compound  space group  system  method  remark  computed band gap [eV]  lab value
ScCu2GaO4  P-3m1  +1.6% uniaxial strain along [0001]  HSE06 hybrid DFT  -  2.48  -
ordered Ga0.5Al0.5N  P3m1  -  HSE06@PBE  -  4.21  -
willemite-II Si3N4  I-43d  -  DFT-LDA  -  4.02  Si3N4 (amorphous): band gap = 5.0 eV (approximate value)
trigonal Se  P3221  -  DFT-LDA  -  0.36  band gap = 1.74 eV (hexagonal, 300 K)
4H-SiC  -  under an applied pressure of 10 GPa  r2SCAN meta-GGA  -  2.62  SiC (4H, P63mc) at ambient pressure: band gap = 3.23 eV (300 K)
GeSi5  P3m1  +2.25% (0001) biaxial strain, out-of-plane dimension fixed  LDA (VWN)  -  0.41  -
LiBiO3  R-3  -  r2SCAN meta-GGA  -  1.74  LiBiO3 (Pccn): optical gap = 1.63 eV (diffuse reflectance)
Sb2S3  R-3m  -  r2SCAN+rVV10  -  0.52  Sb2S3 (orthorhombic, Pnma): band gap = 1.7 eV (300 K)
ordered GaP0.4As0.6  R3m  -  HSE03  -  1.62  GaP0.4As0.6 (alloy, F-43m): band gap = 1.91 eV (300 K)
WSe2  P63/mmc  on the lattice of WS2  GW (G0W0 from PBE)  doubtful  1.01  unstrained WSe2 (2H, P63/mmc): band gap = 1.2 eV (bulk, indirect)
NbWMo2Se8  P3m1  under an applied pressure of 6 GPa  PW91  -  0.00  -
high quartz (SiO2)  -  -  RPBE+D3  -  5.97  SiO2 (amorphous, fused silica): band gap = 8.7 eV
CuGaSe2  P4/mmm  under uniaxial strain of -3% in the [001] direction  DFT-LDA  -  0.00  unstrained CuGaSe2 (chalcopyrite, I-42d): band gap = 1.7 eV (298 K)
W4SSe7  P3m1  +2.4% biaxial strain in the (0001) plane  PBE0@PBE  doubtful: the step to a band edge, which was taken from another method's bands, may not hold here  1.59  -
Zn2ZrTiO6  C2/m  -2% isotropic strain within the (001) plane  DFT-LDA  -  2.13  -
In4GaP2As3  R3m  -  DFT (PBEsol)  -  0.00  -
polar orthorhombic ZrO2  -  -  PBEsol0  -  6.24  ZrO2 (phase not stated): band gap = 5.8 eV
Sn2CSi  P3m1  -  LAK  -  0.00  -
Cd3SeTe2  Imm2  shear strain of +3.6% between the [010] and [100] directions  DFT (PBEsol)  -  0.46  -
Ba3TaTi2O9  P4/mmm  -1% biaxial strain in the (001) plane  r2SCAN meta-GGA  -  0.00  -
WVS2Se2  P3m1  +2.4% isotropic strain within the (0001) plane  revTPSS  -  0.00  -
monoclinic NaOH  P21/m  +1.6% uniaxial strain along [001]  GW (G0W0 from PBE)  -  5.61  -
2H-WTe2  P63/mmc  -  GW (G0W0 from PBEsol)  -  1.15  WTe2 (1T'): band gap = 0.06 eV (monolayer, film, epitaxial, approximate, spin-orbit gap, STS and ARPES)
CaBr2  P42/mnm  at the lattice parameters of CaCl2  HSE06@PBE  -  5.81  -
Cu2InGaO4  P2/m  uniaxially strained by -3% along [100], zero transverse strain  B3LYP  -  2.70  -
CrRu2Al  Fm-3m  at the lattice parameters of CrFe2Al  DFT-LDA  -  0.00  -
OsSbS  P21/c  -  revTPSS  -  1.18  band gap = 1.2 eV (thermal gap, from data above 700 K, resistivity vs temperature)
Sr2ScBiO6  C2/c  -  PBE0  -  4.22  -
hieratite (K2SiF6)  -  -  DFT (PBEsol)  -  7.46  optical gap = 9.6 eV (powder, 7.3 K, exciton peak in synchrotron VUV luminescence excitation spectrum)
WAs  I41md  -  HSE06 hybrid DFT  -  0.00  -
rutile VO2  P42/mnm  at the lattice parameters of TiO2  r2SCAN meta-GGA  -  0.00  unstrained VO2 (phase not stated): band gap = 0.6 eV (approximate value)
CdCaO2  P-4m2  -  DFT (PBE)  -  1.42  Cd0.5Ca0.5O (alloy, Fm-3m): optical gap = 2.83 eV